beryllium bicarbonate in #15 by DFT (r2SCAN) => volume 10 Å³ per atom
intermetallic Re₅Al₈ in #87 by DFT (r2SCAN) => volume 15 Å³ per atom
intermetallic Ta₈Zn₃ in #12 by DFT (r2SCAN) => volume 17 Å³ per atom
BeReON₂H in #6 by r2SCAN+rVV10 => volume 8 Å³ per atom
cerium rhodium oxide Ce₂Rh₂O₇ in #227 by DFT (r2SCAN) => volume 12 Å³ per atom
Cs₂Cu₂TiSiO₆ in #13 by r2SCAN+rVV10 => volume 17 Å³ per atom
intermetallic Co₂ZrAl in #225 by DFT (r2SCAN) => volume 14 Å³ per atom
Nb2O5 in Pbam by rev-vdW-DF2 => volume 12 Å³ per atom; vs experiment: Nb2O5 (C2/c): volume 11.91 Å³/atom (diffraction)